Computed values

[r²SCAN+SOC] T′-lanthanum copper oxide, -1.5% biaxial strain in the (100) plane (remark: doubtful: the cell isn't fully relaxed): volume = 14.1 Å³ per atom; vs observed: unstrained La2CuO4 (Cmce): volume 13.58 Å³/atom (diffraction)
[r²SCAN] rhombohedral Sc₂In₂Y₃N₇ (space group R3m): volume = 13.1 Å³ per atom
[PBEsol+D3(BJ)] cubic Rb₂NaAlH₆ (space group Fm3̄m): mean electronic relative permittivity = 3.478, long-wavelength refractive index (mean over directions) = 1.865, birefringence (extraordinary less ordinary index) = 0.000
[PBEsol] orthorhombic ordered Ta₀.₅Nb₀.₅Bi (space group Pmm2), +2% biaxial strain in the (010) plane, other dimensions held: lowest optical phonon at the zone centre (negative if imaginary) = 38.15 cm⁻¹
[PBEsol] Nb6Cr (space group C2/m), +1% uniaxial strain along [100], other dimensions held: density of states within about 0.2 eV of the Fermi level = 1.279 states/eV per atom, energy relative to the unstrained cell = 1.349 meV/atom, uniaxial stress, positive in tension = 2.445 GPa
[PBEsol] monoclinic NbAg₃Au (space group Cm): longitudinal speed of sound in a polycrystal = 4.105 km/s, transverse speed of sound in a polycrystal = 1.788 km/s, elastic Debye temperature = 234.9 K
[r²SCAN] TiTe (space group P-6m2): bulk modulus = 94 GPa
[HSE06] tetragonal magnesium sulphate (MgSO₄) (space group I4̄): calculated band gap = 7.43 eV
[B1WC] Zn4SSe3 (space group Cm), -1.5% biaxial strain in the (001) plane, other dimensions held: calculated smallest direct gap = 2.483 eV
[r²SCAN+SOC] rhombohedral ordered Cd₀.₂₅Hg₀.₇₅Se₀.₂₅Te₀.₇₅ (space group R3m): calculated band gap = 0.00 eV
[PBEsol] Zr2AuGa (space group P4/mmm): volume = 18.5 Å³ per atom
[r²SCAN] triclinic ZnIn₃PTe₃Se (space group P1): electron effective mass = 0.12 electron masses
[PBEsol] monoclinic VCu (space group P2₁/m) (remark: doubtful): mean Fermi velocity = 2.909 10⁵ m/s
[PBEsol] ZrN (space group P-62m) (remark: without LO-TO splitting): highest zone-center phonon = 676 cm⁻¹
[SevenNet-0 (machine-learned potential)] Ca2PtAuP2 (space group P-6m2): shear modulus (Hill average) = 16.06 GPa, Young's modulus (Hill average) = 44.96 GPa, elastic constant C11 = 135.4 GPa, elastic constant C12 = 110.6 GPa, elastic constant C13 = 46.52 GPa, elastic constant C33 = 72.83 GPa
[PBEsol] rhombohedral PbGe₄SSe₄ (space group R3m): lowest optical phonon at the zone centre (negative if imaginary) = 35.28 cm⁻¹